Calculated properties

Compound	Symmetry	Case	Functional	Remark	Result	observed
AgCuIn$_2$Se$_4$	I$\bar{4}$	+4.5% [001]/[100] shear strain	PET-OMAD-S (machine-learned potential)	-	energy relative to the unstrained cell 3.749 meV/atom; shear stress 1.053 GPa	-
C$_3$GeSiSn$_5$	Cm	-	HSE	-	formation energy 0.7 eV/atom	-
STeTi	P$\bar{3}$m1	-	rVV10	-	density of states within about 0.2 eV of the Fermi level 0.543 states/eV per atom	-
ordered Ga$_{0.25}$Al$_{0.75}$N	R$\bar{3}$m	(0001) biaxial strain, ε$_∥$ = -3%, ε$_⊥$ = 0	GGA-PBEsol	-	calculated band gap 3.3 eV	Ga0.25Al0.75N (alloy, wurtzite, P63mc): band gap 5.25 eV (film, 300 K, deep-UV photoluminescence)
O$_2$SZr$_3$	P6$_3$/mmc	fixed Zr$_3$C$_2$S cell	revTPSS	-	density of states within about 0.4 eV of the Fermi level 0.563 states/eV per atom	-
silicon(IV) selenide	Ibam	external pressure of 8 GPa	GW (G0W0@HSE06)	-	calculated band gap 2.2 eV	SiSe2 (phase not stated) at ambient pressure: band gap 2.4 eV
chalcopyrite zinc tin diarsenide	I$\bar{4}$2d	(001)-plane biaxial strain: +0.5%	optPBE-vdW	-	lowest optical phonon at the zone centre (negative if imaginary) 59.08 cm⁻¹	-
Au$_5$Pb	R32	-	GGA-PBEsol	-	bulk modulus 131 GPa	-
ZnCd3Se2Te2	Amm2	-	HSE	-	calculated smallest direct gap 1.373 eV	-
Ba$_4$HIN$_2$	R$\bar{3}$m	under uniaxial strain of +2.25% in the [0001] direction, other dimensions fixed	r²SCAN	-	lowest optical phonon at the zone centre (negative if imaginary) 22.23 cm⁻¹; mean electronic relative permittivity 5.567; long-wavelength refractive index (mean over directions) 2.359	-
Cl$_6$KMgRh	P312	fixed RbMgRhCl$_6$ cell	GW (G0W0@HSE06)	-	calculated band gap 5.0 eV	-
B$_4$NP$_2$Sb	P$\bar{4}$m2	-	TPSS	-	volume 12 Å³/atom	-
ordered AgIn$_{0.5}$Ga$_{0.5}$Te$_2$	I$\bar{4}$2m	-	TASK	-	hole mass (harmonic mean over directions) 0.187 m_e	-
K2Mg2Si2O7	P-31m	at 4.5 GPa	HSE	-	lowest optical phonon at the zone centre (negative if imaginary) 144.1 cm⁻¹	-
Ag$_2$BaGe$_2$	I4/mmm	-	GGA-PBEsol	-	density of states within about 0.2 eV of the Fermi level 0.355 states/eV per atom; Drude plasma energy (mean over directions) 5.272 eV; Drude plasma energy (in the basal plane) 4.694 eV; Drude plasma energy (along c) 6.269 eV; resistivity times mean free path, ρλ (mean over directions) 14.76 10⁻¹⁶ Ω m²; resistivity times mean free path, ρλ (in the basal plane) 17.64 10⁻¹⁶ Ω m²	-
SrCuH4	I4/mcm	-	SevenNet-l3i5 (machine-learned potential)	-	formation energy -0.1 eV/atom	-
ordered In$_{0.6}$Al$_{0.4}$P$_{0.4}$Sb$_{0.6}$	R3m	-	r²SCAN	-	formation energy -0.3 eV/atom	-
monoclinic tungsten diphosphide	-	uniaxially strained by +1.5% along [100]	LDA	-	density of states within about 0.2 eV of the Fermi level 0.306 states/eV per atom	-
GeTi	P2$_1$3	fixed CrGe cell	MACE-MPA-0 (machine-learned potential)	without LO-TO splitting	highest zone-center phonon frequency 389 cm-1	-
O$_{12}$WY$_6$	R$\bar{3}$	-	r²SCAN	without LO-TO splitting	highest zone-center phonon frequency 797 cm-1	-
HfZrSn	I4mm	-	PET-OMat-S (machine-learned potential)	-	formation energy -0.4 eV/atom	-
Mg$_2$Pd$_3$Sb	P$\bar{3}$m1	-	GGA-PBEsol	-	bulk modulus 116 GPa	-
Cs3La3S3Te2Se	Cm	-	BEEF-vdW	doubtful	mean electron effective mass 0.74 m_e	-
CGa$_3$GeN$_3$	Pm	-	DD-r2SCANH	-	calculated band gap 3.6 eV	-
S$_3$TaTeW	P3m1	-	r2SCAN+D3(BJ)	-	volume 20 Å³/atom	-
ordered Hg$_{0.5}$Zn$_{0.5}$S	Pna2$_1$	-	optB88-vdW	-	mean electron effective mass 0.08 m_e	-
Ag$_3$PY	P4mm	-	PET-OMat-S (machine-learned potential)	-	elastic constant C44 29.51 GPa; Poisson's ratio (Hill average) 0.290; longitudinal speed of sound in a polycrystal 4.126 km/s; transverse speed of sound in a polycrystal 2.243 km/s; elastic Debye temperature 273.6 K	-
Al$_3$In$_3$P$_5$Sb	Cm	-	GGA-PBEsol	-	calculated band gap 0.8 eV	-
Ag$_2$AlBaSn	Imm2	-	HSEsol	-	calculated band gap 0.0 eV	-
ordered LiTe$_{0.5}$S$_{0.5}$	Cm	-	r2SCAN+D3(BJ)-ATM	doubtful: it includes the strain energy of another functional's geometry	energy of mixing from LiS and LiTe in the P-1 structure 40.66 meV/atom	-
C$_3$Si$_2$Ta	P3m1	uniaxially strained by -1% along [0001]	HSE	-	calculated band gap 0.0 eV	-
Ta3Ru	Fm-3m	-	PET-OMAD-S (machine-learned potential)	-	formation energy -0.2 eV/atom	-